Task: estimate the DFT-HSE06 result for Ag4ZnF7 (C2/m).
Answer: maximum absolute local magnetic moment on Ag (atomic-sphere integration) 0.20 μ_B

Q: What does DFT-HSE06 give for Ti17O24N6 (C2)?
A: The maximum absolute local magnetic moment on Ti (atomic-sphere integration) is 0.48 μ_B.

Task: estimate the DFT-HSE06 result for triclinic CuLu2O14S2Te2 (#2).
Answer: maximum absolute local magnetic moment on Cu (atomic-sphere integration) 0.76 μ_B

Task: estimate the DFT-HSE06 result for monoclinic O12P3U2 (#9).
Answer: maximum absolute local magnetic moment on U (atomic-sphere integration) 1.68 μ_B

As measured, GaMnO5Sr2 (Ima2) has an ordered moment of 3.16 μB (for Mn, neutron powder diffraction).
Q: What does DFT-HSE06 give for brownmillerite GaMnO5Sr2?
A: The maximum absolute local magnetic moment on Mn (atomic-sphere integration) is 3.26 μ_B.

Q: What does DFT-HSE06 give for tetragonal rhodium(II) oxide (#131)?
A: The maximum absolute local magnetic moment on Rh (atomic-sphere integration) is 0.27 μ_B.

Q: What does DFT-HSE06 give for monoclinic NbO4V (#14)?
A: The maximum absolute local magnetic moment on V (atomic-sphere integration) is 1.51 μ_B.

Q: What does DFT-HSE06 give for monoclinic Au2CuF12 (#15)?
A: The maximum absolute local magnetic moment on Cu (atomic-sphere integration) is 0.84 μ_B.

Q: What does DFT-HSE06 give for monoclinic GaLa2MnO6 (#14)?
A: The maximum absolute local magnetic moment on Mn (atomic-sphere integration) is 3.32 μ_B.

Q: What does DFT-HSE06 give for tetragonal CuF8Li6 (#139)?
A: The maximum absolute local magnetic moment on Cu (atomic-sphere integration) is 0.82 μ_B.

Task: estimate the DFT-HSE06 result for Nb2VO6 (P42/mnm).
Answer: maximum absolute local magnetic moment on V (atomic-sphere integration) 2.08 μ_B

Q: What does DFT-HSE06 give for tetragonal Cl4K2V (#139)?
A: The maximum absolute local magnetic moment on V (atomic-sphere integration) is 2.47 μ_B.

Task: estimate the DFT-HSE06 result for triclinic Cr3Fe2O12 (#2).
Answer: maximum absolute local magnetic moment on Fe (atomic-sphere integration) 3.98 μ_B and maximum absolute local magnetic moment on O (atomic-sphere integration) 0.10 μ_B

Task: estimate the DFT-HSE06 result for tetragonal Cs2CuI6Mn (#139).
Answer: maximum absolute local magnetic moment on Mn (atomic-sphere integration) 4.47 μ_B and maximum absolute local magnetic moment on Cu (atomic-sphere integration) 0.30 μ_B

Task: estimate the DFT-HSE06 result for AgCuF3 (C2/c).
Answer: maximum absolute local magnetic moment on Cu (atomic-sphere integration) 0.82 μ_B

Q: What does DFT-HSE06 give for orthorhombic dimolybdenum pentoxide (#59)?
A: The maximum absolute local magnetic moment on Mo (atomic-sphere integration) is 0.36 μ_B.

Q: What does DFT-HSE06 give for triclinic C6H12MnO14P2 (#2)?
A: The maximum absolute local magnetic moment on Mn (atomic-sphere integration) is 4.24 μ_B.

Task: estimate the DFT-HSE06 result for monoclinic Cl6CsMn2Tl (#15).
Answer: maximum absolute local magnetic moment on Mn (atomic-sphere integration) 4.32 μ_B

Task: estimate the DFT-HSE06 result for monoclinic F4FeSb (#12).
Answer: maximum absolute local magnetic moment on Fe (atomic-sphere integration) 3.35 μ_B

Task: estimate the DFT-HSE06 result for monoclinic O4Pd2Rh (#12).
Answer: maximum absolute local magnetic moment on Rh (atomic-sphere integration) 0.38 μ_B and maximum absolute local magnetic moment on O (atomic-sphere integration) 0.23 μ_B

Task: estimate the DFT-HSE06 result for LiZn3F8 (Cm).
Answer: maximum absolute local magnetic moment on Zn (atomic-sphere integration) 0.17 μ_B and maximum absolute local magnetic moment on F (atomic-sphere integration) 0.14 μ_B

Task: estimate the DFT-HSE06 result for triclinic FO5V3 (#2).
Answer: maximum absolute local magnetic moment on V (atomic-sphere integration) 1.53 μ_B

Q: What does DFT-HSE06 give for monoclinic Cu2F8Pd (#12)?
A: The maximum absolute local magnetic moment on Cu (atomic-sphere integration) is 0.80 μ_B and the maximum absolute local magnetic moment on F (atomic-sphere integration) is 0.12 μ_B.

Q: What does DFT-HSE06 give for monoclinic MgN4ReSr2 (#11)?
A: The maximum absolute local magnetic moment on Re (atomic-sphere integration) is 0.28 μ_B.